compound & symmetry & case & functional & result & expt. \\
\hline
LiOsSnTa & F-43m & - & DFT-PBEsol & calculated direct band gap 1.590 eV & - \\
C18H10Cl2N2O4 & P21/c & at 4.5 GPa & rVV10 & cell volume per atom 8.7 Å³ per atom & C18H10Cl2N2O4 (P21/c) at ambient pressure: volume = 10.73 Å³/atom (305 K, diffraction) \\